First-principles data

ordered Ta0.5Nb0.5HfSi2 in Pmmm, no. 47 by GGA-PBEsol => volume per atom 16.2 Å^3/atom
Hf5NbC6 in C2/m by r²SCAN => volume per atom 12.2 Å^3/atom
Ta5Hf3Si8 in Pm, no. 6 by WC => volume per atom 15.7 Å^3/atom
Fe3Ag in Pm-3m by DFT-LDA => volume per atom 12.0 Å^3/atom
fluorite-type NbH2 in Fm-3m, no. 225 by PW91 => volume per atom 7.9 Å^3/atom [measured: volume = 7.92 Å³/atom (diffraction)]
WGeO4 in P2/c, no. 13 by r²SCAN => volume per atom 14.0 Å^3/atom
NaLiTa2O6 in R3 by MACE-MPA-0 (machine-learned potential) => volume per atom 11.7 Å^3/atom
Ga8P3NAs4 in R3m, no. 160, -0.75% biaxial strain in the (0001) plane by MACE-MPA-0 (machine-learned potential) => volume per atom 20.7 Å^3/atom
VWGeSi3 in P4mm, no. 99 by SevenNet-l3i5 (machine-learned potential) => volume per atom 13.6 Å^3/atom
PdRu3Li3O8 in R-3m, no. 166 by GGA-PBEsol => volume per atom 10.0 Å^3/atom
CuAl in P-6m2, no. 187, -1% uniaxial strain along [1-100] by MACE-MPA-0 (machine-learned potential) => volume per atom 13.4 Å^3/atom [measured: unstrained CuAl (C2/m): volume = 14.03 Å³/atom (diffraction)]
Y2NiAlO6 in P4/mmm, at 4.5 GPa by PET-OMat-S (machine-learned potential) => volume per atom 10.2 Å^3/atom